Simulation summary

rVV10 run on ZrSnSSe3 (P3m1) (remark: without LO-TO splitting) finished: highest Γ-point phonon frequency = 285 cm-1
HSE06 hybrid DFT run on BaCa₂LaNi (P4/mmm) finished: cell volume per atom = 38 Å³ per atom
rVV10 run on CaAs₂ (P2₁/m) (remark: doubtful: it includes the strain energy of another functional's geometry) finished: E_form = -0.7 eV/atom
PET-OMat-S (machine-learned potential) run on Sc₂GaAlN₄ (I-4) (remark: without LO-TO splitting) finished: highest Γ-point phonon frequency = 628 cm-1
HSE12 run on K₂CsI₂Br (Immm) finished: calculated lowest direct bandgap = 5.036 eV
DFT-LDA run on NaAgTiF6 (P312) finished: calculated lowest direct bandgap = 2.211 eV
HSE06 hybrid DFT run on V2AlZn2 (P1) finished: calculated energy band gap = 0.0 eV
r2SCAN meta-GGA run on In₂NAs (P3m1), +1.5% biaxial strain in the (10-10) plane (remark: doubtful) finished: ρ(300 K) = 60 μΩ-cm
DFT (PBEsol) run on CdHgVO₄ (Cm) finished: DOS near E_F (about ±0.2 eV) = 0.274 states/eV per atom, spin polarization around the Fermi energy = 88.44 %, largest on-site spin moment = 0.716 Bohr magnetons
DFT (PBEsol) run on CdSiP₂ (I-42d), +1.5% uniaxial strain along [100], other dimensions held finished: strain energy per atom = 1.793 meV per atom, uniaxial normal stress (compression negative) = 1.820 GPa
r2SCAN meta-GGA run on diamond-cubic Ge (Fd-3m) finished: cell volume per atom = 23 Å³ per atom [observed: volume 22.64 Å³/atom (298 K, diffraction)]
LC-ωPBE run on Sc₂O₂Se (P-3m1) finished: lowest zone-center optical phonon frequency (negative if imaginary) = 154.7 cm-1
vdW-DF3-opt1 run on MgAg₂Cu (I4/mmm), +2.4% biaxial strain in the (110) plane (remark: doubtful) finished: strain energy per atom = 7.417 meV per atom
r2SCAN meta-GGA run on InAlSe₃ (R3c) (remark: without LO-TO splitting) finished: highest Γ-point phonon frequency = 284 cm-1
HSE06 hybrid DFT run on Ag₂CdI₄ (P-42m) finished: cell volume per atom = 40 Å³ per atom
HSE06 hybrid DFT run on BaSiTeO₆ (P-6c2) finished: calculated lowest direct bandgap = 5.487 eV
DFT-LDA run on PtAg3 (Pm-3m) finished: mean carrier speed at the Fermi energy = 8.105 10⁵ m/s
r2SCAN meta-GGA run on AlIn₃NPAs₂ (Amm2) finished: DOS near E_F (about ±0.4 eV) = 0.124 states/eV per atom, E_mix (ref. Al₄NPAs₂ and In₄NPAs₂, both Amm2) = 75.54 meV per atom
r2SCAN meta-GGA run on Ba₃AlO₄F (I4/mcm) finished: directionally averaged hole effective mass (harmonic mean) = 1.909 mₑ
r2SCAN meta-GGA run on Rb₂SrSnTe₄ (I-42m) finished: electron effective mass m* = 0.43 mₑ
HISS run on Zn₂NiSi (P6₃/mmc) finished: DOS near E_F (about ±0.2 eV) = 0.205 states/eV per atom
PBEsol+DMFT run on L21 TiCu₂In finished: highest long-lived on-site d-electron moment in the paramagnetic (PM) phase = 0.206 Bohr magnetons, largest instantaneous d-shell magnetic moment = 1.690 Bohr magnetons, effective mass enhancement = 1.208
rev-vdW-DF2 run on InGa₃AlAs₅ (R3m) finished: E_form = -0.3 eV/atom
HSE06 hybrid DFT run on LaCrO₄ (I4₁/a) finished: net magnetic moment μ = 0.2 Bohr magnetons per atom